r2SCAN meta-GGA predicts that tetragonal Sc2Ni2Sn (P4/mbm, #127) has a mean atomic volume of 16.9 Å³/atom. As measured, Sc2Ni2Sn (P4/mbm) has a volume of 17.00 Å³/atom (diffraction).
PET-OMat-S (machine-learned potential) gives rhombohedral BiScO3 (bismuth scandate) (R3c, #161) a mean atomic volume of 14.1 Å³/atom. In experiments on BiScO3 (C2), the volume is 13.73 Å³/atom (diffraction).
PET-OMat-S+D3(BJ) (machine-learned potential) gives tetragonal In2GaN3 (I-4m2, #119) an arithmetic mean of the Voigt and Reuss shear moduli of 64.42 GPa, an aggregate Young's modulus Y (VRH) of 167.5 GPa, a C11 of 246.9 GPa, a C12 of 54.56 GPa, a C13 of 115.4 GPa and a C33 of 192.2 GPa.
SevenNet-0 (machine-learned potential) gives rhombohedral ordered ZnZr0.5Ti0.5O3 (R3, #146) a bulk modulus of 92 GPa.